DFT results

Task: estimate the LDA result for a (100)-oriented Cu₃SbTe₄ surface (I4̄2m) (slab thickness = 6.0 Å).
Answer: calculated band gap 0.00 eV

Task: estimate the optB88-vdW result for L12 NbRu3 (Pm-3m).
Answer: calculated band gap 0.00 eV
In the lab, NbRu3 (phase not stated) shows a band gap of 0 eV (a metal, no gap).

Q: What does rMS-RPBEl give for the (110) surface of Ti2NbRh3 (P4/mmm) (8.2 Å film)?
A: The calculated band gap is 0.00 eV.

Q: What does HSE06 give for a (010)-oriented barium magnesium tetrafluoride surface (Cmc2₁) (slab thickness = 21.9 Å)?
A: The calculated band gap is 8.57 eV.
When bulk BaMgF4 (Cmc21) is measured, the optical gap is 9.5 eV (absorption onset from transmission and excitation spectra).